First-principles data

Within revTPSS, the (11$\bar{2}$0) surface of Ga$_5$P$_3$As$_2$ [No. 160] (7.8 Å film) is found to have a calculated band gap of 1.07 eV. Experiment gives bulk GaAs0.4P0.6 (alloy, F-43m) a band gap of 2.1 eV (300 K).
Within rev-vdW-DF2, a neutral Se-site vacancy (V$_{\mathrm{Se}}$) (site 5 of 6) in NbW$_3$S$_2$Se$_6$ [No. 156] (36-atom cell) is found to have a density of states within about 0.4 eV of the Fermi level of 0.280 states/eV per atom.
The (010) surface of SnSiO$_4$ [No. 14] (4.6 Å film) was studied in HSE06@PBE, where its electron affinity equals 5.58 eV.
The (11-20) surface of In3Ga2As3Sb2 [R3m] (8.8 Å film) was studied in PBE, where its surface energy equals 0.37 J/m².
The (10$\bar{1}$1) surface of SrCd$_2$As$_2$ [No. 164] (10.2 Å film) was studied in PBEsol, where its calculated band gap equals 0.57 eV.
monoclinic InGaAl2Sb4 (010) [#8] (film thickness 11.0 Å) was studied in LDA (remark: doubtful: it includes the strain energy of another functional's geometry), where its surface energy equals 0.62 J/m².
The (10$\bar{1}$0) surface of ZrTi$_2$N$_3$ [No. 164] (8.0 Å film) was studied in r2SCAN, where its surface energy equals 2.69 J/m².
Within SevenNet-l3i5 (machine-learned potential), Ba$_4$HfZrPb$_2$O$_{12}$ [No. 139] (remark: doubtful: the cell and its end members may not have kept one structure) is found to have an energy of mixing from Ba2ZrPbO6 and Ba2HfPbO6 in the P4/mmm structure of -0.684 meV/atom.